Simulation summary

ordered Ta0.5Nb0.5P [Imm2], Ti incorporated on the Ta sublattice, substituted fraction x = 1/9 by DFT (PBE) (remark: doubtful) => computed HOMO-LUMO energy gap ΔEHL 0.000 eV
SbVC2 [R3m] by DFT (PBE) => computed max. energy gap near EF 0.451 eV, computed HOMO-LUMO energy gap ΔEHL 0.451 eV
BaScO2I [C2/c], S incorporated on the I sublattice, substituted fraction x = 1/6 by DFT (PBEsol) (remark: doubtful) => maximum local spin moment 0.711 Bohr magnetons
GaAlSbAs [I2_12_12_1] by DFT (PBE) => volumetric mass density 4.569 g/cm^3, mean distance to the closest neighbouring atom 2.545 Å, a 5.982 Å, lattice parameter b 5.986 Å, c-axis length 11.91 Å, average bond length from As to its 4 closest atoms 2.504 Å
ordered CoGe0.5Si0.5 [P2_1], (001) face, 4.6 Å thick film by DFT (PBEsol) => workfunction 4.66 eV
hexagonal lanthanum sesquioxide [P-3m1], (0001) face, 18.1 Å thick film by DFT (PBE) => ionization potential 5.44 eV
cubic perovskite strontium tin oxide by AM05 => volume 13.5 Å³ per atom; vs measured: SrSnO3 (Pnma): volume = 13.13 Å³/atom (diffraction)
BiSb3S3Te3 [Cm], sheet, 1 monolayer by rev-vdW-DF2 (remark: doubtful) => electron affinity 4.82 eV
B-ditantalum pentoxide, (001) face, 13.4 Å thick film by r2SCAN meta-GGA => electron affinity 5.50 eV; vs measured: Ta2O5 (phase not stated): electron affinity = 3.3 eV
wurtzite boron nitride, (0001) biaxial strain, ε∥ = -0.75% by HSE03 => computed max. energy gap near EF 6.190 eV, computed HOMO-LUMO energy gap ΔEHL 6.190 eV; vs measured: unstrained BN (h-BN, P63/mmc): band gap = 6.1 eV
WSiC2 [P3m1], neutral C vacancy (next to 1 Si and 3 W), 36-atom cell, from the pure elements by DFT (PBEsol) => E_f 0.20 eV
Bi3SbTe6 [Cm], sheet, 2 layers thick by PBE+D3 => computed E_gap 0.52 eV